First-principles data

According to HSE06@PBE, Cd2ZnS3 (C2) ((001) biaxial strain, ε = -1%) has a calculated energy gap of 2.4 eV.
At the DFT-r2SCAN level, Li2TaSbO6 (R3) ((0001) biaxial strain, ε = +0.5%) shows a calculated energy gap of 3.8 eV.
At the revPBE level, β-gallium oxide (C2/m) ((001) biaxial strain, ε = +1.5%) shows a calculated energy gap of 2.2 eV. Experimentally, unstrained Ga2O3 (C2/m) has a band gap of 4.9 eV (bulk).
At the DFT (LDA) level, Ge4SSe3 (Pmc21) (ε_[100] = -1%, uniaxial) shows a calculated energy gap of 0.7 eV. Experimentally, GeS0.25Se0.75 (alloy, Pnma) has a band gap of 1.27 eV (nanostructure, diffuse reflectance).
At the AM05 level, YZn2 (P63/mmc) shows a calculated energy gap of 0.0 eV.
According to BLYP+D3(BJ)-ATM, La3YO6 (Cm) has a calculated energy gap of 4.0 eV.
According to r²SCAN+rVV10, rhombohedral germanium telluride has a calculated energy gap of 0.6 eV. In experiments on it, the optical gap is 0.5 eV.
According to r²SCAN+rVV10, InAlN2 (P3m1) ((0001) biaxial strain, ε = -1.5%) has a calculated energy gap of 1.3 eV. Experiment gives Al0.5In0.5N (alloy, wurtzite, P63mc) an optical gap of 2.56 eV (film, sputtered on sapphire, degenerate n-type 10^20-10^21 cm-3, Burstein-Moss shifted).
According to GW (G0W0 from PBE), 3R-tungsten disulfide (R3m) has a calculated energy gap of 1.4 eV. In the lab, it shows an optical gap of 2.07 eV (3R).
According to DFT-r2SCAN, In5AlP6 (P-4m2) (at 6 GPa) has a calculated energy gap of 1.7 eV.
According to DFT-PBE, Li2TaNbO6 (C2/m) (ε_[100] = +1.2%, uniaxial) has a calculated energy gap of 3.7 eV.
According to HSE06@PBE, a 2D form of Zn2PI has a calculated energy gap of 2.1 eV.
At the DFT (LDA) level, BaSrHfZrO6 (Pmmm) shows a calculated energy gap of 3.3 eV.
According to DFT-PBE, CoPt (P63/mmc) has a calculated energy gap of 0.0 eV. As measured, CoPt (P4/mmm) has a band gap of 0 eV (metallic, no gap).
According to DFT-PBE, IrRh2Al (P4/mmm) has a calculated energy gap of 0.0 eV.
At the DFT-r2SCAN level, tungsten trioxide (P-421m) ((001) biaxial strain, ε = +1.2%) shows a calculated energy gap of 1.9 eV. When unstrained WO3 (phase not stated) is measured, the band gap is 2.8 eV (orthorhombic).
At the rSCAN level, wurtzite AlN (P63mc) shows a calculated energy gap of 5.0 eV. In experiments on it, the band gap is 6.0 eV (direct).
According to revTPSS, Cu2ScPd (P4/mmm) has a calculated energy gap of 0.0 eV.
At the DFT-PBEsol level, GeSiO4 (I-4) ((110) biaxial strain, ε = +1.2%) shows a calculated energy gap of 4.7 eV.
According to PBEsol0, tetragonal perovskite barium titanate has a calculated energy gap of 3.9 eV. Experimentally, it has a band gap of 3.3 eV (tetragonal).
At the DFT-r2SCAN level, Fe2PtPd (Pmm2) (spin-restricted) shows a calculated energy gap of 0.0 eV.
At the HSE03 level, KCu3S2 (C2/m) shows a calculated energy gap of 1.4 eV. Experimentally, it has a band gap of 1.46 eV (powder, UV-vis absorption).
At the DFT (LDA) level, CdHg2Te3 (C2) shows a calculated energy gap of 0.3 eV.
At the DFT-r2SCAN level, CsTe2O6 (Fd-3m) shows a calculated energy gap of 0.0 eV. Experiment gives CsTe2O6 (R-3m) a band gap of 1.36 eV (powder, diffuse reflectance).
According to DFT-PBEsol, Mg2SSe (P3m1) has a calculated energy gap of 2.7 eV.
According to HSE06@PBE, silicon carbide (P3m1) has a calculated energy gap of 2.7 eV. In experiments on SiC (4H, P63mc), the band gap is 3.26 eV (indirect).
According to PBE+D3(BJ), AgInOSe (P3m1) has a calculated energy gap of 0.0 eV.
According to GW (G0W0 from PBE), marcasite-type ruthenium diarsenide (ε_[010] = +0.5%, uniaxial) (remark: doubtful: the k-points may have missed a band edge, or a crossing of bands) has a calculated energy gap of 0.8 eV. Experimentally, unstrained RuAs2 (Pnnm) has a band gap of 0.8 eV.
At the DFT (LDA) level, SnAg2Ga (Fm-3m) (at 12 GPa) shows a calculated energy gap of 0.0 eV.
According to HSE03, Zn2HgS2Te (P3m1) has a calculated energy gap of 0.0 eV.
At the HSE06@PBE level, beta-silicon nitride (P63/m) (initial structure: P63) shows a calculated energy gap of 5.8 eV. Experiment gives Si3N4 (amorphous) a band gap of 5.0 eV (298 K).
According to DFT-PBE, Ti2AgAl (P4/mmm) (with the lattice vectors of Ti2RuAl) has a calculated energy gap of 0.0 eV.